Simulation summary

| Crystal | Space group | Case | measured | Method | Remark | Result |
|---|---|---|---|---|---|---|
| Al2GaIr | No. 63 | - | - | HISS | - | D(E) averaged from about 0.2 eV below to about 0.2 eV above E_F 0.128 states/eV per atom |
| Hf3N4Zr | No. 25 | with the lattice vectors of Hf3TiN4 | - | r2SCAN meta-GGA | - | D(E) averaged from about 0.2 eV below to about 0.2 eV above E_F 0.248 states/eV per atom |
| AlB2Mn2 MAB phase | - | - | ordered moment 0.71 μB (for Mn, 1.6 K, neutron powder diffraction) | r2SCAN meta-GGA | - | D(E) averaged from about 0.2 eV below to about 0.2 eV above E_F 0.319 states/eV per atom; near-E_F spin polarization 65.50 %; max. atomic spin moment m_s 0.534 μ_B |
| WP2 | C2/m | +3% biaxial strain in the (100) plane, other dimensions held | - | rMS-RPBEl | - | D(E) averaged from about 0.2 eV below to about 0.2 eV above E_F 0.295 states/eV per atom; energy difference ΔE with respect to the unstrained lattice 35.38 meV per atom; mean biaxial stress (tension positive) 12.18 GPa |
| LaRh2TiZn | No. 119 | - | - | HSE06 hybrid DFT | - | D(E) averaged from about 0.2 eV below to about 0.2 eV above E_F 0.493 states/eV per atom |
| Al2GaN2Sb | No. 119 | - | - | MS1 | - | D(E) averaged from about 0.2 eV below to about 0.2 eV above E_F 0.418 states/eV per atom |
| AlCuMg | No. 63 | - | - | r2SCAN meta-GGA | - | D(E) averaged from about 0.2 eV below to about 0.2 eV above E_F 0.264 states/eV per atom; orientationally averaged unscreened plasma frequency 6.389 eV; product of resistivity and electron mean free path, averaged over directions 12.26 10⁻¹⁶ Ω m² |
| D019 Fe3Sn | P63/mmc | - | ordered moment 2.27 μB (single crystal, for Fe, 2 K, SQUID saturation magnetisation per Fe) | r2SCAN meta-GGA | - | D(E) averaged from about 0.2 eV below to about 0.2 eV above E_F 0.532 states/eV per atom; near-E_F spin polarization -31.58 %; max. atomic spin moment m_s 2.795 μ_B |
| AsLaRu2Si | No. 107 | - | - | r2SCAN meta-GGA | - | D(E) averaged from about 0.2 eV below to about 0.2 eV above E_F 0.422 states/eV per atom; orientationally averaged unscreened plasma frequency 3.949 eV; unscreened plasma energy in the basal plane 3.162 eV; free-carrier plasma energy in the c direction 5.175 eV; product of resistivity and electron mean free path, averaged over directions 16.74 10⁻¹⁶ Ω m²; ρλ perpendicular to the c-axis 24.65 10⁻¹⁶ Ω m² |
| L12 Ni3Pt | No. 221 | ε_biax = +2% in the (110) plane | - | HSE06 hybrid DFT | doubtful: the cells may be in different spin or electronic states, so their differences needn't come from the stated change | D(E) averaged from about 0.2 eV below to about 0.2 eV above E_F 0.351 states/eV per atom; near-E_F spin polarization -60.87 %; max. atomic spin moment m_s 1.237 μ_B; energy difference ΔE with respect to the unstrained lattice -62.79 meV per atom; mean biaxial stress (tension positive) 5.219 GPa |
| C8Lu | No. 191 | with the lattice vectors of LaC8 | - | r2SCAN meta-GGA | - | D(E) averaged from about 0.2 eV below to about 0.2 eV above E_F 0.249 states/eV per atom |
| Ca2CuO3 | No. 71 | - | - | MS0 | - | D(E) averaged from about 0.2 eV below to about 0.2 eV above E_F 0.113 states/eV per atom |
| Mo3W | No. 223 | with the lattice vectors of Ta3W | - | HSEsol+SOC | doubtful | D(E) averaged from about 0.2 eV below to about 0.2 eV above E_F 0.378 states/eV per atom |
| rock-salt TaC | Fm-3m | - | - | HSE06 hybrid DFT | - | D(E) averaged from about 0.2 eV below to about 0.2 eV above E_F 0.257 states/eV per atom; ⟨v_F⟩ 11.69 10⁵ m/s |
| CuGaW2O6 | R3 | +1.6% biaxial strain in the (0001) plane, other dimensions held | - | AM05 | - | D(E) averaged from about 0.2 eV below to about 0.2 eV above E_F 0.533 states/eV per atom |
| CoCuZnZr | No. 216 | - | - | DFT-LDA | - | D(E) averaged from about 0.2 eV below to about 0.2 eV above E_F 0.908 states/eV per atom; ⟨v_F⟩ 3.094 10⁵ m/s; max. atomic spin moment m_s 0.000 μ_B |
| CoMo2Rh | No. 47 | ε = +3.6% along [001], all other strain components zero | - | r2SCAN+SOC | - | D(E) averaged from about 0.2 eV below to about 0.2 eV above E_F 0.608 states/eV per atom; ⟨v_F⟩ 4.668 10⁵ m/s |
| NiPt2Ta | No. 119 | - | - | r2SCAN meta-GGA | - | D(E) averaged from about 0.2 eV below to about 0.2 eV above E_F 0.357 states/eV per atom; ⟨v_F⟩ 5.071 10⁵ m/s; orientationally averaged unscreened plasma frequency 4.402 eV; unscreened plasma energy in the basal plane 4.297 eV; free-carrier plasma energy in the c direction 4.604 eV; product of resistivity and electron mean free path, averaged over directions 15.52 10⁻¹⁶ Ω m² |
| S6SnTaTi | No. 156 | - | - | HSE06 hybrid DFT | - | D(E) averaged from about 0.2 eV below to about 0.2 eV above E_F 0.243 states/eV per atom |
| GaGeInN4Zn | No. 6 | - | - | optB88-vdW | - | D(E) averaged from about 0.2 eV below to about 0.2 eV above E_F 0.024 states/eV per atom |
| InSc2Zn | No. 47 | - | - | WC | - | D(E) averaged from about 0.2 eV below to about 0.2 eV above E_F 0.745 states/eV per atom; ⟨v_F⟩ 2.782 10⁵ m/s |
| Ti3Se4Te2 | P3m1 | on the lattice of Hf3Se4Te2 | - | optB88-vdW | doubtful: the average over energy may be far from the value at the Fermi level itself, and can even change the other way | D(E) averaged from about 0.2 eV below to about 0.2 eV above E_F 0.457 states/eV per atom |
| Zr2AlN3 | Immm | - | - | r2SCAN-L | - | D(E) averaged from about 0.2 eV below to about 0.2 eV above E_F 0.258 states/eV per atom |
| CaGe2MgRh2 | No. 164 | - | - | r2SCAN meta-GGA | - | D(E) averaged from about 0.2 eV below to about 0.2 eV above E_F 0.533 states/eV per atom; orientationally averaged unscreened plasma frequency 4.800 eV; unscreened plasma energy in the basal plane 5.429 eV; free-carrier plasma energy in the c direction 3.190 eV; product of resistivity and electron mean free path, averaged over directions 12.90 10⁻¹⁶ Ω m²; ρλ perpendicular to the c-axis 10.83 10⁻¹⁶ Ω m² |